DFT results

[DFT-PBEsol] Sc3NiCu2 in Cmmm, +3% biaxial strain in the (001) plane: volume per atom = 16.5 Å³/atom
[GFN1-xTB (tight binding)] Si2CN4 in Aea2, -1% biaxial strain in the (001) plane: volume per atom = 14.2 Å³/atom
[DFT-PBEsol] CaAg2S2 in P-3m1: volume per atom = 19.8 Å³/atom
[SevenNet-l3i5+D3(BJ) (machine-learned potential)] NO2 in P-1, at 8 GPa: volume per atom = 10.2 Å³/atom; vs experimental value: NO2 (P21/c) at ambient pressure: volume = 13.54 Å³/atom (228 K, diffraction)
[DFT-r2SCAN] ScBiO3 in Cc: volume per atom = 13.8 Å³/atom; vs experimental value: ScBiO3 (C2): volume = 13.73 Å³/atom (diffraction)
[DFT-PBEsol] LaScNiCu in Amm2: volume per atom = 19.7 Å³/atom
[DFT-PBEsol] w-BN in P63mc: volume per atom = 5.9 Å³/atom; vs experimental value: BN (F-43m): volume = 5.91 Å³/atom (diffraction)
[DFT (LDA)] BeZn2S3 in Imm2: volume per atom = 16.9 Å³/atom